Calculated properties

Q: What does r²SCAN+SOC give for AlCu2Ti (space group #123)?
A: The net magnetization is 0.2 μ_B/atom.

Task: estimate the DFT-r2SCAN result for Hf2IrO8Ti (space group #12) (under biaxial strain of -1.5% in the (001) plane).
Answer: net magnetization 0.1 μ_B/atom

When FeBr2 (P-3m1) is measured, the saturation moment per atom is 1.416 μB (in a saturating field, 4.2 K, magnetization above the metamagnetic transition at 3.15 T).
Q: What does rVV10+SOC give for CdI2-type iron dibromide (all spins aligned parallel)?
A: The net magnetization is 1.3 μ_B/atom.

Q: What does DFT-HSE06 give for Hf3MnPd12 (space group P4/mmm) (+3% shear strain between [001] and [110])?
A: The net magnetization is 0.3 μ_B/atom.

Task: estimate the WC result for Fe3CoAl4 (space group P4/mmm) (at 2 GPa).
Answer: net magnetization 0.2 μ_B/atom

Q: What does DFT-PBEsol give for Ag4MnPd3 (space group #71) (collinear AFM, moments changing sign from one (110) plane to the next)?
A: The net magnetization is 0.0 μ_B/atom.

Q: What does DFT-PBEsol give for Al3CoRh2 (space group #123)?
A: The net magnetization is 0.0 μ_B/atom.

Q: What does BEEF-vdW give for Fe2Mn2Ni6PdPt5 (space group #42)?
A: The net magnetization is 1.2 μ_B/atom.

Task: estimate the DFT (LDA) result for AuFeNi2 (space group #166).
Answer: net magnetization 1.0 μ_B/atom

Q: What does OFR2 give for FeGaPt2 (space group #139)?
A: The net magnetization is 0.8 μ_B/atom.

Q: What does DFT-r2SCAN give for RuInO4 (space group P21/c) (+3% biaxial strain in the (001) plane)?
A: The net magnetization is 0.5 μ_B/atom.

Task: estimate the TPSS result for B2FeW2 (space group #127) (uniaxial strain ε = +0.5% along [001]).
Answer: net magnetization 0.4 μ_B/atom